Computed values

SrLa2SnO6 (P21/c, monoclinic), under 1.5 GPa by HSE06@PBE => theoretical electronic band gap 3.5 eV
PbCdSSe (P3m1, trigonal) by DFT (LDA) => theoretical electronic band gap 0.9 eV
Li2HfO3 (C2/m), +3% biaxial strain in the (001) plane by DFT (LDA) => theoretical electronic band gap 4.0 eV
Ca2PbHf3O9 (P4/mmm, tetragonal) by HSE06@PBE => theoretical electronic band gap 4.2 eV
Ba2TiTaO6 (P4/mmm, tetragonal) by DFT-PBEsol => theoretical electronic band gap 0.0 eV
Ti5HfCN5 (Cm, monoclinic), uniaxial ε_[100] = +1%, ε⊥ = 0 by DFT-PBE => theoretical electronic band gap 0.0 eV
MgZn3S4 (Amm2) by PBE+D3(BJ) => theoretical electronic band gap 2.3 eV; vs experiment: Zn0.75Mg0.25S (alloy, P63mc): band gap = 3.95 eV (film, 300 K, optical transmission)
CaCNSb (R3m, rhombohedral), using the CaCNAs cell parameters by vdW-DF-cx => theoretical electronic band gap 0.2 eV
CaYPS (P4/mmm, tetragonal) by WC => theoretical electronic band gap 0.0 eV
2H-WTe2 by DFT-PBE => theoretical electronic band gap 0.7 eV; vs experiment: WTe2 (1T' monolayer, Pmn21): band gap = 0.06 eV (monolayer, film, doped, ARPES)
ordered In0.5Ga0.5P0.5Sb0.5 (R3m, rhombohedral), +3% [11-20] uniaxial strain by DFT-PBEsol => theoretical electronic band gap 0.0 eV
AgLi2CuS2 (P-6m2, hexagonal), under 12 GPa by HSEsol => theoretical electronic band gap 1.0 eV
WC-type NbN (P-6m2, hexagonal), biaxially strained by +2% in the (0001) plane by DFT-PBEsol => theoretical electronic band gap 0.0 eV; vs experiment: unstrained NbN (phase not stated): band gap = 0 eV (a metal, no gap)
ordered Na0.5Li0.5S (P3m1, trigonal), biaxially strained by -1.5% in the (0001) plane by DFT-PBEsol => theoretical electronic band gap 1.0 eV
Ga6AlP3As4 (R3m, rhombohedral), -1.5% [11-20] uniaxial strain by DFT-r2SCAN => theoretical electronic band gap 1.3 eV
MgO (P63mc) by DFT-r2SCAN => theoretical electronic band gap 4.3 eV; vs experiment: MgO (Fm-3m): band gap = 7.8 eV